Computed values

Crystal	Symmetry	System	Method	Remark	Result	measured
AgSb2	P2_1/c	-	PBE+D4	-	calculated Eg^dir 0.569 eV	-
Ga2CO	P3m1	under 5 GPa pressure	DFT-PBEsol	-	mean atomic volume 12.1 Å^3/atom	-
Hf	P6/mmm	-	CHGNet 0.3.0 (machine-learned potential)	without LO-TO splitting	highest optical phonon frequency at Γ 88 cm⁻¹	-
GaB12C2	R-3m	-	DFT-PBEsol	-	mean atomic volume 7.8 Å^3/atom	-
InVGe2	R3m	-	revPBE	-	average DOS within approximately ±0.2 eV of the Fermi level 0.556 states/eV per atom; average electron speed at the Fermi level 3.737 10⁵ m/s	-
CoNi2Pd2	R3m	on the lattice of CoNi2Cu2	DFT-r2SCAN	-	total magnetic moment per atom 0.77 μB/atom	-
Be4EuCo4	P4_2/nmc	-	PBE+U	-	unit-cell edge length a 5.278 angstrom; c lattice constant 7.554 angstrom	-
D022 NbGa3	-	under 15 GPa pressure	DFT-r2SCAN	-	mean atomic volume 14.3 Å^3/atom	NbGa3 (I4/mmm) at ambient pressure: volume 15.65 Å³/atom (293 K, diffraction)
BaAlAsO3F2	P-62c	-	DFT-PBEsol	-	effective mass of electrons 1.65 m_e	-
SrPbZr2O6	Pmm2	under 5 GPa pressure	HSE06@PBE	-	calculated Eg^dir 4.982 eV	-
ReSeTe	P-6m2	-	rSCAN	-	average DOS within approximately ±0.2 eV of the Fermi level 0.919 states/eV per atom	-
2H-Si	-	+1.2% biaxial strain parallel to (0001)	SevenNet-0 (machine-learned potential)	-	softest optical mode frequency at q = 0 (negative if unstable) 141.3 cm⁻¹	-